Q: What does MACE-MPA-0 (machine-learned potential) give for Cs<sub>4</sub>BiSbCl<sub>12</sub> in P-3m1?
A: The shear modulus (Hill average) is 3.04 GPa, the Young's modulus (Hill average) is 7.72 GPa, the elastic constant C11 is 12.12 GPa, the elastic constant C12 is 2.15 GPa, the elastic constant C13 is 3.11 GPa and the elastic constant C33 is 9.47 GPa.

Q: What does HSE06@PBE give for BaMg<sub>2</sub>P<sub>2</sub> in P-3m1 (+2.4% biaxial strain in the (10-10) plane, other dimensions held)?
A: The calculated band gap is 1.73 eV.

Q: What does revTPSS give for WC-type TaN?
A: The volume is 10.8 Å³/atom.
Experiment gives it a volume of 10.78 Å³/atom (diffraction).

Task: estimate the DFT (PBE) result for MnGeO4 in Cmmm (remark: not the ground state).
Answer: energy of formation -1.63 eV/atom